First-principles data

Crystal	Symmetry	System	measured	Functional	Computed E$_{gap}$ [eV]
hexagonal CdSe	P6$_{3}$/mmc	-	CdSe (hexagonal, P63mc): band gap 1.74 eV	hybrid DFT (HSE06)	1.20
Mo$_{2}$SSe$_{3}$	-	ultrathin sheet, uniaxial ΔL/L$_{0}$ = +1% along the in-plane direction orthogonal to a shortest lattice vector	-	DFT (r2SCAN)	1.68
trigonal Si$_{3}$Ge$_{2}$Sn	P3m1	under biaxial strain of +1% in the (0001) plane, other dimensions fixed	-	GW (G0W0 from PBE)	0.50
cubic Ba$_{2}$ZrTiO$_{6}$	Fm$\bar{3}$m	-1.5% uniaxial deformation along [111]	unstrained Ba2ZrTiO6 (alloy, Pm-3m): band gap 3.3 eV (diffuse reflectance)	GW (G0W0 from PBE)	3.68
WMo$_{3}$O$_{12}$	-	ultrathin sheet, biaxial in-plane strain ε = +1%	-	DFT (r2SCAN)	1.98
monoclinic Mo$_{4}$Te$_{7}$S	Cm	-	-	HSE06@PBE	0.97
hexagonal Sc$_{2}$GaAlO$_{6}$	P$\bar{6}$m2	+1.6% uniaxial deformation along [0001]	-	hybrid DFT (HSE06)	4.92
rhombohedral AlBN$_{2}$	R3m	(0001) in-plane biaxial strain of -2%	-	HSE06@PBE	4.40